Simulation summary

PBE gives the Ag₂Mg(110) surface (space group C2/m) (film 11.9 angstroms in thickness) a mean nearest-neighbor separation of 2.844 angstrom, a slab thickness between the outermost nuclei of 10.94 angstrom and a shortest interatomic contact of 2.779 angstrom.
PBE+D3(BJ) predicts that As substituting for S (site 2 of 2) in 4H-tin disulfide (space group P6₃mc) (1 in every 16 substituted) (remark: doubtful: the moment doesn't fit the electron count, so bands are partly filled on this k-mesh) has a total spin moment per cell of 0.893 Bohr magnetons and a maximum local spin moment of 0.177 Bohr magnetons.
LDA gives Y substituting for Zr in monoclinic zirconia (1 in every 8 substituted) a unit-cell edge length a of 5.182 angstrom, a b lattice parameter of 5.185 angstrom, a c-axis length of 5.281 angstrom, a ⟨d⟩ from the doped site to its 7 NNs of 2.247 angstrom and a volume change per atom of 2.491 %.
PBE gives the GeSi₅(100) surface (space group Imm2) (5.8 Å slab, dangling bonds saturated with H) an ionization potential (IP) of 4.70 eV.
PBE gives ordered SnSe₀.₅S₁.₅ (space group R3̄m) a mean atomic volume of 25.4 Å³ per atom.
PBEsol predicts that Sc2AlN3 (space group P21/m) has a ΔE_f of -1.75 eV per atom.
vdW-DF gives SnGe3Te4 (space group R3m) (remark: doubtful: it includes the strain energy of another functional's geometry) a ΔE_f of -0.05 eV per atom.
PBEsol gives ceria (CeO2) (space group Fm-3m) a unit-cell edge length a of 5.398 angstrom, a D_calc of 7.268 g/cc, a mean nearest-neighbor separation of 2.337 angstrom and a mean bond length at the Ce site for 8-fold coordination of 2.337 angstrom. In experiments on it, a = 5.4 Å (powder X-ray diffraction) and the density is 7.216 g/cm³ (X-ray diffraction).
PBEsol predicts that the VNbO₅(010) surface (space group Cm) (film 3.7 angstroms in thickness) has an ionization potential (IP) of 6.86 eV.
PET-MAD-S 1.6 (machine-learned potential) predicts that a 2D sheet of ordered Sn₀.₅Ge₀.₅Te₀.₅Se₀.₅ (remark: doubtful: it relaxed to a cell whose proportions differ from the given one's by over 8%) has a mixing enthalpy ΔH_mix with respect to SnGeSe₂ and SnGeTe₂ in the same 2D structure of 11.86 meV per atom.
WC predicts that the ordered Ge₀.₇₅Sn₀.₂₅(112̄0) surface (space group P3m1) (4.2 Å slab, dangling bonds saturated with H) has a calculated minimum direct band gap of 3.011 eV.
PBEsol predicts that the (100) surface of SnGeO4 (space group I-4m2) (5.9 Å film) (remark: doubtful: it includes the strain energy of another functional's geometry) has a surface energy σ of 0.85 J/m2.
HSE06@PBE gives the Ga₅AlP₆(010) surface (space group Cm) (film 17.5 angstroms in thickness) a calculated E_gap of 1.80 eV.
LAK gives a 2D sheet of Pt₂SnS₂Te₃Se a ΔE_f of -0.34 eV per atom.
r2SCAN+rVV10 gives the AlMo₃(010) surface (space group Immm) (film 8.8 angstroms in thickness) (remark: doubtful: it includes the strain energy of another functional's geometry) a surface energy σ of 2.86 J/m2.
HSE06 predicts that the GaInS₃(112̄0) surface (space group R3c) (film 12.9 angstroms in thickness) has a calculated minimum direct band gap of 2.477 eV. Experimentally, bulk GaInS3 (P61) has a band gap of 2.73 eV (imaging spectroscopic ellipsometry).
PBE gives tungsten diphosphide (WP₂) (space group Cmc2₁) a unit-cell edge length a of 3.188 angstrom, a b lattice parameter of 11.22 angstrom, a c-axis length of 5.008 angstrom, a D_calc of 9.112 g/cc, a mean nearest-neighbor separation of 2.282 angstrom and a shortest interatomic contact of 2.175 angstrom. Experimentally, WP2 (Cmc21) has a = 3.164, c = 4.98 Å (orthorhombic Cmc2_1, powder X-ray diffraction, on the paper's own axes) and a density of 9.17 g/cm³ (MoP2 type).
PBEsol gives ordered CdTe₀.₇₅Se₀.₁₂₅S₀.₁₂₅ (space group F4̄3m) an average electron effective mass of 0.05 m₀.
PBEsol predicts that the fcc calcium(110) surface (film 5.9 angstroms in thickness) has an E_vac − E_F of 2.46 eV. When Ca (Fm-3m) is measured, the work function is 3 eV (thermionic emission).
LDA gives the CuPt-ordered InSb₀.₅As₀.₅(112̄0) surface (film 6.7 angstroms in thickness) a calculated minimum direct band gap of 0.462 eV. In experiments on InSb0.5As0.5 (alloy, zinc blende, F-43m), the band gap is 0.11 eV (film, 5 K, magneto-infrared transmission).
r2SCAN predicts that a (0001) film of Fe3Co2 (about 8 Å thick ({111} on the underlying cubic axes), with Mn for the outermost Co) has a DOS within ~0.2 eV of E_F of 0.591 states/eV per atom, a degree of spin polarisation around E_F of -57.85 % and a maximum local spin moment of 4.036 Bohr magnetons.
PBEsol gives ordered Sn₀.₅Si₀.₅O₂ (space group Fmmm) a ΔE_f of -2.02 eV per atom.
LDA predicts that Si substituting for Al in AgAl (space group P-6m2) (under -0.8% of biaxial strain in the (0001) plane, 8.33% Si) has a DOS within ~0.4 eV of E_F of 0.264 states/eV per atom.
PBE+D3(BJ) gives the ordered Sn₀.₅Ge₀.₅(110) surface (space group F4̄3m) (10.8 Å slab, dangling bonds saturated with H) an E_surf with the bulk solid and H₂ molecules as reference states of 0.569 J/m2.
r2SCAN predicts that Ti substituting for Ga in chalcopyrite silver gallium telluride (1 in every 8 substituted) has a substitution energy of -0.30 eV.
RPBE gives Ni3RhCu2Al2 (space group Fmm2) (remark: doubtful: it includes the strain energy of another functional's geometry) a mixing enthalpy with respect to Pmm2 Ni₂CuAl and Pmm2 Rh₂CuAl of 18.25 meV per atom.
r2SCAN predicts that the (100) surface of Zn4Se2TeS (space group I-42m) (14.2 Å film) has a CBM depth below vacuum of 3.77 eV.
r2SCAN predicts that a neutral As monovacancy in AlIn₂P₂As (space group Imm2) (30-atom cell, chemical potentials of the pure elements) has a defect formation energy of 3.86 eV.
PBEsol predicts that Sc2Ga3AlN6 (space group P3m1) has a G_Hill of 133.7 GPa, a VRH-averaged elastic modulus E of 335.2 GPa, a second-order elastic constant C11 of 453.1 GPa and a second-order elastic constant C12 of 132.8 GPa.
r2SCAN gives BaNCSCl (space group P2₁/m) a calculated minimum direct band gap of 4.642 eV.
PET-OMat-S (machine-learned potential) gives the MoHfN₂(112̄0) surface (space group P6̄m2) (film 5.9 angstroms in thickness) a surface energy σ of 1.10 J/m2.
PBEsol gives a neutral Ga-on-Sb antisite (site 2 of 3) in ordered In₀.₇₅Ga₀.₂₅P₀.₂₅Sb₀.₇₅ (space group Pmm2) (supercell of 32 atoms) an average nearest-neighbor outward relaxation at the defect site of -0.167 angstrom and a maximum atomic displacement in the host lattice of 0.190 angstrom.